## Ag4V2O7 (space group Pbca)
PBE0 results
remark: it relaxed far from the starting structure
a: 10.850 Å
lattice parameter b: 15.348 Å
unit-cell parameter c: 19.715 Å

## Ge1 Na2 S4 Sr1 (space group R3c), on the r2SCAN structure
LC-ωPBE results
theoretical band-gap energy: 8.95 eV
measured: band gap = 3.8 eV (powder, optical absorption edge)

## L12 Fe3Pt (space group Pm-3m)
PBE results
mean atomic volume: 13.1 Å³/atom
measured: volume = 14.49 Å³/atom (diffraction)

## PbBrF (space group P4/nmm)
PBEsol, at 300 K with vibrations, on the crystal relaxed again in that results
mean atomic volume: 22.3 Å³/atom
measured: volume = 22.10 Å³/atom (diffraction)

## zircon-type EuVO₄
PBE+U results
a: 7.338 Å
unit-cell parameter c: 6.423 Å
measured: a = 7.236, c = 6.365 Å (tetragonal zircon-type, 300 K, powder XRD)

## Ba1 Cu1 F1 Te1 (space group P4/nmm)
PBE+D3 results
mean atomic volume: 22.4 Å³/atom

## In2 Na2 S6 Si1 (space group Cc), on the r2SCAN structure
QSGW with the vertex results
theoretical band-gap energy: 4.50 eV
measured: band gap = 3.27 eV (monoclinic)

## T′-phase Nd₂CuO₄
optB86b-vdW results
mean atomic volume: 13.6 Å³/atom
measured: volume = 13.53 Å³/atom (diffraction)

## Cu1 In3 K2 Se6 (space group C2/c)
BLYP results
remark: it relaxed far from the starting structure
mean atomic volume: 32.9 Å³/atom
measured: volume = 28.88 Å³/atom (293 K, diffraction)

## chalcopyrite AgGaSe₂
AM05 results
aggregate shear modulus: 19.7 GPa
polycrystalline Young's modulus E: 53.0 GPa
ν_iso: 0.345
C11: 76.1 GPa
C12: 49.3 GPa
C13: 48.2 GPa
measured: C11 = 80.1 GPa (inelastic neutron scattering), C12 = 51.6 GPa (inelastic neutron scattering), C13 = 52.6 GPa (inelastic neutron scattering)

## Ca1 O4 W1 (space group I4₁/a), on the r2SCAN structure
G0W0 and the Bethe-Salpeter equation, for the lowest exciton, which may be dark or indirect results
theoretical optical bandgap (Eg^opt): 5.06 eV

## ErSi2 (space group P6/mmm)
optB88-vdW results
formation energy per atom: -0.43 eV atom⁻¹